Relaxed structures from a DFT study of Re on Al's site in AlP (F-43m)

They can include metastable forms and reference structures, such as a clean host or a free molecule. Learned potentials proposed many of the starting structures, and made any amorphous part.

A periodic cell (Al26P27Re, charge +1, net moment 1 μB), relaxed in HSE06 with forces of up to 0.11 eV/Å left:
54
Lattice="-8.2175 0 8.2175 0 8.2175 8.2175 -8.2175 8.2175 0" pbc="T T T"
Al -2.747 2.752 0.032
Al -5.453 5.462 0.034
Al -5.477 2.745 2.743
Al -2.757 0.045 2.755
Al -0.034 2.756 2.751
Al -8.188 5.469 2.757
Al -5.469 8.201 2.75
P -4.112 4.123 4.105
P -6.851 6.863 4.111
P -9.585 9.594 4.116
Al -5.467 0.045 5.457
Al -2.746 2.746 5.469
Al -8.191 2.755 5.462
Al -10.95 5.481 5.486
Al -5.479 5.488 5.471
Al -0.034 5.472 5.457
Al -8.218 8.222 5.486
Al -2.753 8.202 5.461
Al -5.483 10.954 5.484
P -6.853 4.129 6.84
P -9.589 6.858 6.846
P -4.12 6.864 6.84
P -12.319 9.594 6.845
P -6.852 9.595 6.846
P -9.589 12.325 6.842
Al -5.474 2.754 8.179
Al -8.22 5.491 8.215
Al -2.766 5.467 8.179
Al -10.951 8.222 8.216
Al -5.489 8.222 8.213
Al -8.22 10.954 8.215
Re -8.219 16.411 8.214
P -15.112 9.573 9.539
P -9.589 4.129 9.587
P -12.32 6.863 9.588
P -6.852 6.858 9.582
P -9.589 9.595 9.582
P -4.122 9.594 9.582
P -12.332 12.327 9.585
P -6.851 12.324 9.587
P -9.578 15.089 9.557
Al -5.49 5.483 10.944
Al -8.222 8.222 10.944
Al -10.955 10.955 10.947
Al -10.961 5.488 10.959
P -9.59 6.864 12.318
P -12.33 9.608 12.322
P -6.857 9.595 12.313
P -15.062 12.329 12.328
P -9.596 12.329 12.32
P -12.328 15.059 12.325
P -9.547 9.571 15.108
P -12.325 12.325 15.062
P -15.076 15.086 15.095

A periodic cell (Al26P27Re, charge +2, net moment 2 μB), relaxed in DD-RSH-CAM with forces of up to 0.11 eV/Å left:
54
Lattice="-8.2175 0 8.2175 0 8.2175 8.2175 -8.2175 8.2175 0" pbc="T T T"
Al -2.755 2.76 0.06
Al -5.443 5.448 0.055
Al -5.476 2.748 2.742
Al -2.745 5.479 2.746
Al -2.769 0.069 2.77
Al -0.056 2.761 2.756
Al -8.168 5.45 2.773
Al -5.457 8.182 2.761
P -4.108 4.114 4.109
P -6.847 6.857 4.117
P -9.579 9.59 4.128
Al -5.448 0.07 5.448
Al -0.052 5.45 5.445
Al -2.741 2.747 5.476
Al -8.164 2.758 5.465
Al -10.944 5.485 5.49
Al -5.472 5.479 5.472
Al -8.213 8.215 5.495
Al -2.757 8.182 5.46
Al -5.486 10.945 5.489
P -6.853 4.134 6.848
P -9.586 6.854 6.848
P -4.12 6.86 6.845
P -6.85 9.59 6.849
P -12.306 9.589 6.855
P -9.581 12.319 6.852
Al -5.46 2.764 8.155
Al -2.774 5.449 8.16
Al -8.217 5.498 8.218
Al -10.938 8.215 8.222
Al -5.495 8.216 8.215
Al -8.216 10.941 8.219
Re -8.21 16.379 8.224
P -15.121 9.551 9.524
P -9.584 4.133 9.585
P -12.317 6.859 9.589
P -6.849 6.854 9.587
P -9.585 9.591 9.586
P -4.128 9.59 9.581
P -12.331 12.321 9.595
P -6.854 12.32 9.584
P -9.578 15.094 9.569
Al -5.49 5.486 10.945
Al -8.22 8.216 10.941
Al -10.946 10.945 10.949
P -9.588 6.858 12.317
P -12.325 9.603 12.328
P -6.855 9.592 12.308
P -15.058 12.321 12.322
P -9.594 12.32 12.333
P -12.326 15.06 12.327
P -9.523 9.539 15.137
P -12.319 12.321 15.058
P -15.077 15.093 15.08

A periodic cell (Al26P27Re, charge -1, net moment 1 μB), relaxed in DD-RSH-CAM:
54
Lattice="-8.2175 0 8.2175 0 8.2175 8.2175 -8.2175 8.2175 0" pbc="T T T"
Al -8.218 5.494 2.732
Al -2.72 5.455 2.738
Al -8.186 10.919 2.746
Al -5.461 8.203 2.761
P -4.1 4.099 4.117
P -6.834 6.834 4.125
P -9.58 9.578 4.12
Al -10.952 5.466 5.484
Al -5.477 5.455 5.499
Al -8.205 8.204 5.485
Al -2.743 8.203 5.471
Al -10.946 10.943 5.491
P -6.844 4.075 6.859
P -9.577 6.837 6.86
P -4.103 6.835 6.853
P -12.318 9.577 6.856
P -6.84 9.584 6.858
P -9.581 12.326 6.852
Re -8.224 0.069 8.213
Al -8.209 5.449 8.226
Al -13.709 5.495 8.218
Al -10.952 8.204 8.23
Al -5.466 8.204 8.223
Al -13.693 10.918 8.25
Al -2.734 10.929 8.202
Al -8.208 10.961 8.227
Al -10.923 13.713 8.238
P -9.501 15.108 9.534
P -9.575 4.075 9.592
P -12.313 6.835 9.601
P -6.841 6.835 9.592
P -15.048 9.508 9.611
P -9.577 9.584 9.594
P -4.099 9.576 9.595
P -12.314 12.325 9.59
P -6.836 12.326 9.601
Al -10.922 16.407 10.942
Al -8.211 8.203 10.967
Al -5.471 10.942 10.962
Al -10.951 10.95 10.97
Al -13.684 13.682 10.967
P -9.582 6.834 12.328
P -12.319 9.585 12.333
P -6.839 9.577 12.332
P -15.06 12.325 12.337
P -9.579 12.33 12.329
P -12.319 15.07 12.334
Al -8.232 10.929 13.697
Al -13.683 10.951 13.701
Al -16.414 13.712 13.725
Al -13.713 16.408 13.729
P -9.608 9.542 15.037
P -12.325 12.33 15.076
P -15.124 15.109 15.147

A periodic cell (Al26P27Re, charge +4), relaxed in DD-RSH-CAM:
54
Lattice="-8.2175 0 8.2175 0 8.2175 8.2175 -8.2175 8.2175 0" pbc="T T T"
Al -2.826 2.833 0.105
Al -5.422 5.428 0.086
Al -5.471 2.756 2.747
Al -2.8 0.087 2.803
Al -0.095 2.82 2.815
Al -8.134 5.427 2.796
Al -2.751 5.467 2.752
Al -5.408 8.122 2.809
P -4.106 4.105 4.111
P -6.85 6.853 4.133
P -9.569 9.57 4.133
Al -5.414 0.087 5.416
Al -8.115 2.831 5.393
Al -0.083 5.424 5.419
Al -2.821 8.116 5.396
Al -2.743 2.752 5.473
Al -10.936 5.503 5.499
Al -5.466 5.467 5.465
Al -8.206 8.209 5.516
Al -5.503 10.941 5.5
P -6.861 4.137 6.863
P -9.584 6.857 6.851
P -4.133 6.854 6.854
P -12.3 9.57 6.865
P -6.851 9.589 6.851
P -9.572 12.308 6.862
Al -5.401 2.821 8.12
Al -2.797 5.424 8.132
Al -8.217 5.52 8.218
Al -10.919 8.209 8.229
Al -5.516 8.211 8.209
Al -8.215 10.922 8.22
Re -8.208 16.384 8.229
P -15.162 9.517 9.482
P -9.556 15.123 9.545
P -9.572 4.137 9.575
P -12.302 6.853 9.585
P -6.851 6.858 9.584
P -9.584 9.589 9.584
P -4.133 9.57 9.573
P -12.324 12.333 9.614
P -6.858 12.308 9.577
Al -5.498 5.501 10.936
Al -8.226 8.212 10.92
Al -10.935 10.94 10.933
P -9.581 6.854 12.302
P -12.328 9.633 12.325
P -6.862 9.571 12.302
P -15.038 12.333 12.328
P -9.619 12.335 12.322
P -12.326 15.045 12.325
P -12.332 12.335 15.035
P -15.103 15.124 15.101
P -9.47 9.493 15.192

A periodic cell (Al26P27Re, charge -2), relaxed in DD-RSH-CAM:
54
Lattice="-8.2175 0 8.2175 0 8.2175 8.2175 -8.2175 8.2175 0" pbc="T T T"
Al -5.465 2.731 2.745
Al -8.223 5.524 2.726
Al -5.478 8.228 2.753
P -4.096 4.113 4.121
P -6.83 6.847 4.128
P -9.575 9.595 4.115
Al -10.951 5.483 5.488
Al -5.476 5.469 5.508
Al -8.2 8.223 5.483
Al -2.738 8.199 5.467
Al -10.942 10.952 5.498
P -6.839 4.085 6.862
P -4.096 6.843 6.859
P -9.574 6.858 6.866
P -12.331 9.594 6.86
P -6.835 9.607 6.859
P -9.581 12.349 6.85
Re -8.279 0.148 8.159
Al -13.729 5.529 8.211
Al -8.206 5.459 8.228
Al -10.96 8.224 8.235
Al -5.457 8.222 8.222
Al -8.205 10.989 8.23
Al -13.713 10.919 8.282
Al -10.896 13.749 8.26
P -9.449 15.137 9.515
P -9.572 4.085 9.597
P -12.321 6.851 9.604
P -6.839 6.855 9.591
P -15.068 9.48 9.598
P -9.578 9.607 9.597
P -4.083 9.59 9.597
P -12.313 12.345 9.585
P -6.83 12.345 9.611
Al -10.936 5.47 10.95
Al -16.375 10.921 10.949
Al -10.894 16.396 10.927
Al -8.212 8.222 10.97
Al -10.955 10.975 10.982
Al -13.678 13.695 10.968
P -9.576 6.841 12.325
P -12.32 9.593 12.332
P -6.836 9.592 12.338
P -15.059 12.346 12.333
P -9.577 12.358 12.335
P -12.319 15.092 12.336
Al -13.672 10.975 13.696
Al -8.234 10.951 13.695
Al -16.394 13.744 13.74
Al -13.737 16.398 13.751
P -9.657 9.59 14.978
P -12.326 12.36 15.082
P -15.158 15.139 15.185
Al -10.95 10.952 16.41

A periodic cell (Al26P27Re, charge -4, net moment 2 μB), relaxed in DD-RSH-CAM:
54
Lattice="-8.2175 0 8.2175 0 8.2175 8.2175 -8.2175 8.2175 0" pbc="T T T"
P -4.106 4.112 4.109
P -6.843 6.842 4.1
P -9.584 9.589 4.107
Al -5.496 5.476 5.503
Al -8.206 8.211 5.471
Al -10.947 10.946 5.493
P -12.342 9.586 6.847
P -6.84 9.604 6.842
P -9.587 12.345 6.843
P -6.846 4.09 6.853
P -4.094 6.836 6.852
P -9.588 6.851 6.854
Re -8.24 0.106 8.197
Al -8.216 5.46 8.22
Al -10.971 8.216 8.229
Al -5.462 8.217 8.209
Al -8.213 10.981 8.221
Al -13.743 10.903 8.274
Al -10.9 13.733 8.266
P -9.484 15.113 9.512
P -9.585 4.087 9.588
P -12.342 6.841 9.586
P -6.845 6.854 9.579
P -15.07 9.517 9.598
P -9.592 9.602 9.595
P -4.091 9.585 9.593
P -12.339 12.342 9.574
P -6.843 12.348 9.596
Al -10.936 5.478 10.935
Al -13.717 8.243 10.94
Al -16.383 10.907 10.921
Al -5.485 10.946 10.947
Al -8.255 13.732 10.923
Al -10.89 16.384 10.908
Al -8.223 8.21 10.966
Al -10.973 10.973 10.973
Al -13.691 13.69 10.963
P -9.588 6.84 12.336
P -12.325 9.582 12.325
P -6.847 9.588 12.329
P -15.07 12.337 12.315
P -9.581 12.337 12.335
P -12.329 15.094 12.325
Al -10.937 8.233 13.713
Al -8.255 10.915 13.728
Al -13.676 10.972 13.682
Al -16.389 13.732 13.736
Al -10.963 13.688 13.69
Al -13.76 16.383 13.75
P -9.61 9.558 15.025
P -12.317 12.34 15.078
P -15.16 15.114 15.153
Al -10.915 10.91 16.391
Al -13.746 13.733 16.392

A periodic cell (Al26P27Re, charge -3, net moment 1 μB), relaxed in DD-RSH-CAM with forces of up to 0.13 eV/Å left:
54
Lattice="-8.2175 0 8.2175 0 8.2175 8.2175 -8.2175 8.2175 0" pbc="T T T"
Al -8.23 5.516 2.718
Al -10.88 8.184 2.705
P -4.1 4.107 4.117
P -6.838 6.849 4.123
P -9.576 9.605 4.116
Al -5.469 5.485 5.506
Al -8.203 8.227 5.483
Al -10.945 10.947 5.506
P -6.822 9.612 6.849
P -6.832 4.099 6.853
P -9.579 6.852 6.858
P -4.082 6.851 6.864
P -12.347 9.591 6.864
P -9.574 12.342 6.851
Re -8.289 0.132 8.186
Al -10.898 2.723 8.197
Al -8.205 5.462 8.227
Al -10.962 8.221 8.231
Al -5.45 8.228 8.226
Al -8.203 10.978 8.231
Al -13.738 10.917 8.293
Al -10.878 13.745 8.264
P -9.456 15.128 9.531
P -9.575 4.111 9.609
P -12.338 6.853 9.59
P -6.826 6.85 9.589
P -15.093 9.498 9.601
P -9.591 9.61 9.603
P -4.071 9.599 9.597
P -12.313 12.342 9.572
P -6.831 12.345 9.602
Al -10.943 5.488 10.948
Al -16.377 10.921 10.928
Al -13.716 8.239 10.955
Al -8.206 8.223 10.962
Al -5.473 10.941 10.955
Al -10.963 10.98 10.99
Al -13.667 13.689 10.971
P -9.562 6.84 12.323
P -12.323 9.585 12.335
P -6.84 9.591 12.343
P -15.063 12.349 12.318
P -9.572 12.353 12.339
P -12.319 15.105 12.339
Al -10.922 8.211 13.691
Al -8.244 10.943 13.712
Al -13.666 10.99 13.685
Al -16.384 13.736 13.739
Al -10.96 13.687 13.702
Al -13.759 16.38 13.763
P -9.634 9.59 14.999
P -12.313 12.348 15.097
P -15.185 15.12 15.182
Al -13.745 13.743 16.405

A periodic cell (Al26P27Re, charge +3, net moment 1 μB), relaxed in DD-RSH-CAM with forces of up to 0.16 eV/Å left:
54
Lattice="-8.2175 0 8.2175 0 8.2175 8.2175 -8.2175 8.2175 0" pbc="T T T"
Al -2.761 2.791 0.08
Al -5.434 5.433 0.073
Al -5.475 2.751 2.747
Al -2.749 5.478 2.748
Al -2.776 0.076 2.79
Al -0.07 2.789 2.791
Al -8.155 5.452 2.773
Al -5.449 8.16 2.787
P -4.108 4.111 4.109
P -6.854 6.853 4.129
P -9.569 9.579 4.138
Al -5.441 0.077 5.431
Al -8.146 2.795 5.421
Al -0.065 5.446 5.441
Al -2.767 8.157 5.426
Al -2.74 2.75 5.47
Al -10.944 5.493 5.498
Al -5.466 5.477 5.469
Al -8.209 8.211 5.513
Al -5.483 10.941 5.501
P -6.864 4.139 6.848
P -4.117 6.863 6.847
P -9.591 6.856 6.853
P -12.312 9.581 6.859
P -6.845 9.589 6.852
P -9.574 12.308 6.854
Al -5.455 2.786 8.14
Al -2.781 5.434 8.143
Al -8.218 5.512 8.218
Al -10.938 8.213 8.225
Al -5.496 8.216 8.213
Al -8.214 10.928 8.22
Re -8.207 16.375 8.226
P -15.125 9.518 9.487
P -9.599 15.121 9.528
P -9.571 4.142 9.589
P -12.319 6.86 9.59
P -6.843 6.855 9.582
P -9.59 9.59 9.581
P -4.119 9.582 9.578
P -12.334 12.325 9.593
P -6.859 12.311 9.585
Al -5.491 5.491 10.939
Al -8.224 8.213 10.919
Al -10.951 10.941 10.933
P -9.578 6.855 12.303
P -12.326 9.612 12.327
P -6.866 9.58 12.299
P -15.042 12.328 12.334
P -9.614 12.33 12.317
P -12.328 15.054 12.328
P -12.317 12.324 15.058
P -15.062 15.115 15.121
P -9.521 9.498 15.187

A periodic cell (Al26P27Re, net moment 2 μB), relaxed in DD-RSH-CAM with forces of up to 0.11 eV/Å left:
54
Lattice="-8.2175 0 8.2175 0 8.2175 8.2175 -8.2175 8.2175 0" pbc="T T T"
Al -5.481 5.486 0.018
Al -2.725 5.443 2.74
Al -8.202 5.49 2.741
Al -10.928 8.211 2.731
Al -5.431 8.173 2.79
Al -8.205 10.931 2.751
P -4.1 4.087 4.119
P -6.838 6.833 4.138
P -9.575 9.58 4.12
Al -2.767 8.177 5.446
Al -5.476 5.444 5.496
Al -10.95 5.471 5.485
Al -13.707 8.21 5.503
Al -8.208 8.206 5.495
Al -10.938 10.947 5.494
Al -5.468 10.95 5.486
Al -8.217 13.709 5.497
P -6.847 4.072 6.861
P -9.578 6.834 6.86
P -4.115 6.833 6.852
P -12.316 9.582 6.854
P -6.836 9.583 6.856
P -9.572 12.329 6.859
Re -8.213 0.104 8.219
Al -8.208 5.453 8.225
Al -10.945 8.208 8.225
Al -5.473 8.204 8.227
Al -13.686 10.927 8.235
Al -8.208 10.949 8.226
Al -2.741 10.932 8.216
Al -10.933 13.708 8.217
P -9.51 15.113 9.53
P -9.574 4.074 9.587
P -12.301 6.833 9.598
P -6.842 6.833 9.593
P -15.013 9.497 9.645
P -9.58 9.583 9.596
P -4.105 9.58 9.597
P -12.313 12.327 9.589
P -6.847 12.329 9.594
Al -8.209 8.205 10.96
Al -10.95 10.948 10.966
Al -5.478 10.949 10.958
Al -13.685 13.686 10.965
P -9.582 6.832 12.315
P -12.318 9.589 12.334
P -6.841 9.581 12.329
P -15.06 12.328 12.338
P -9.58 12.329 12.328
P -12.319 15.073 12.333
Al -8.218 10.934 13.694
P -9.634 9.523 15.016
P -12.324 12.33 15.075
P -15.118 15.11 15.147

A periodic cell (Al26P27Re), relaxed in DD-RSH-CAM:
54
Lattice="-8.2175 0 8.2175 0 8.2175 8.2175 -8.2175 8.2175 0" pbc="T T T"
Al -2.731 2.726 0.015
Al -5.468 5.464 0.024
Al -8.196 5.464 2.749
Al -2.726 5.467 2.743
Al -10.95 8.219 2.748
Al -8.216 10.944 2.747
Al -5.467 2.729 2.752
Al -5.466 8.205 2.751
P -4.101 4.111 4.116
P -6.837 6.842 4.12
P -9.579 9.581 4.12
Al -8.204 2.727 5.486
Al -10.945 5.466 5.49
Al -5.475 5.467 5.491
Al -13.686 8.219 5.486
Al -8.208 8.207 5.486
Al -2.734 8.207 5.484
Al -10.952 10.947 5.481
Al -5.471 10.945 5.487
Al -8.223 13.683 5.487
P -6.845 4.102 6.859
P -9.579 6.844 6.856
P -4.105 6.843 6.851
P -12.314 9.581 6.856
P -6.84 9.58 6.855
P -9.582 12.309 6.852
Al -8.209 5.471 8.226
Al -10.948 8.207 8.227
Al -5.47 8.207 8.224
Al -13.688 10.943 8.217
Al -8.209 10.944 8.226
Al -10.949 13.683 8.209
Re -8.209 16.412 8.226
P -9.576 4.102 9.591
P -12.314 6.843 9.599
P -6.841 6.845 9.595
P -15.088 9.544 9.565
P -9.579 9.58 9.595
P -4.106 9.582 9.595
P -12.315 12.319 9.595
P -6.838 12.309 9.598
P -9.548 15.082 9.566
Al -8.211 8.207 10.966
Al -10.947 10.945 10.964
Al -13.692 13.684 10.961
P -9.583 6.843 12.332
P -12.319 9.588 12.334
P -6.841 9.582 12.331
P -15.057 12.319 12.338
P -9.581 12.32 12.33
P -12.318 15.051 12.334
P -9.549 9.546 15.103
P -12.322 12.319 15.073
P -15.086 15.083 15.106

A periodic cell (Al26P27Re, charge +1, net moment 3 μB), relaxed in DD-RSH-CAM:
54
Lattice="-8.2175 0 8.2175 0 8.2175 8.2175 -8.2175 8.2175 0" pbc="T T T"
Al -5.464 5.49 0.03
Al -2.754 0.058 2.748
Al -0.013 2.737 2.744
Al -2.736 5.461 2.736
Al -8.188 5.487 2.757
Al -5.428 8.176 2.791
P -4.109 4.103 4.107
P -6.846 6.855 4.132
P -9.58 9.598 4.119
Al -2.79 8.184 5.425
Al -5.47 0.058 5.462
Al -2.733 2.749 5.483
Al -10.954 5.487 5.483
Al -5.482 5.46 5.479
Al -0.034 5.493 5.461
Al -8.218 8.221 5.494
Al -5.486 10.962 5.482
P -6.857 4.098 6.847
P -4.134 6.858 6.839
P -6.852 9.602 6.848
P -9.585 6.847 6.851
P -12.316 9.598 6.854
P -9.584 12.344 6.851
Re -8.225 0.053 8.212
Al -5.477 2.736 8.202
Al -8.22 5.471 8.215
Al -2.755 5.495 8.181
Al -10.943 8.22 8.216
Al -5.496 8.222 8.214
Al -8.218 10.964 8.216
Al -2.75 10.956 8.22
P -9.587 4.097 9.579
P -6.856 6.848 9.578
P -12.304 6.854 9.59
P -15.031 9.504 9.625
P -9.589 9.602 9.581
P -4.125 9.601 9.575
P -12.327 12.338 9.582
P -6.853 12.344 9.582
P -9.555 15.111 9.565
Al -5.488 5.486 10.945
Al -8.221 8.221 10.936
Al -10.953 10.962 10.949
Al -5.486 10.968 10.951
P -9.593 6.858 12.301
P -12.33 9.616 12.323
P -6.862 9.599 12.31
P -15.068 12.338 12.325
P -9.594 12.341 12.321
P -12.33 15.075 12.322
Al -8.216 10.959 13.679
P -9.632 9.528 15.013
P -12.332 12.339 15.063
P -15.091 15.114 15.096

A periodic cell (Al26P27Re, charge +1, net moment 1 μB), relaxed in DD-RSH-CAM with forces of up to 0.15 eV/Å left:
54
Lattice="-8.2175 0 8.2175 0 8.2175 8.2175 -8.2175 8.2175 0" pbc="T T T"
Al -2.746 2.752 0.031
Al -5.452 5.46 0.036
Al -5.478 2.746 2.744
Al -2.758 0.047 2.756
Al -0.034 2.756 2.75
Al -8.187 5.471 2.756
Al -5.468 8.2 2.752
P -4.112 4.125 4.105
P -6.852 6.864 4.112
P -9.584 9.595 4.117
Al -5.466 0.046 5.456
Al -2.746 2.747 5.468
Al -8.192 2.755 5.463
Al -10.949 5.48 5.486
Al -5.48 5.488 5.471
Al -0.035 5.473 5.458
Al -8.218 8.222 5.486
Al -2.754 8.202 5.46
Al -5.482 10.954 5.484
P -6.854 4.129 6.84
P -9.59 6.858 6.846
P -4.121 6.864 6.839
P -12.319 9.595 6.845
P -6.851 9.595 6.846
P -9.589 12.324 6.842
Al -5.476 2.754 8.18
Al -8.22 5.492 8.215
Al -2.767 5.465 8.177
Al -10.952 8.222 8.216
Al -5.488 8.223 8.213
Al -8.22 10.953 8.215
Re -8.218 16.408 8.215
P -15.108 9.57 9.542
P -9.588 4.13 9.587
P -12.319 6.862 9.589
P -6.851 6.859 9.582
P -9.59 9.595 9.582
P -4.122 9.596 9.583
P -12.332 12.327 9.586
P -6.851 12.323 9.587
P -9.584 15.089 9.556
Al -5.49 5.482 10.944
Al -8.222 8.222 10.943
Al -10.956 10.954 10.947
Al -10.96 5.488 10.96
P -9.589 6.865 12.318
P -12.33 9.608 12.322
P -6.859 9.596 12.313
P -15.061 12.33 12.329
P -9.596 12.33 12.318
P -12.328 15.058 12.325
P -9.551 9.568 15.107
P -12.324 12.325 15.062
P -15.07 15.084 15.096
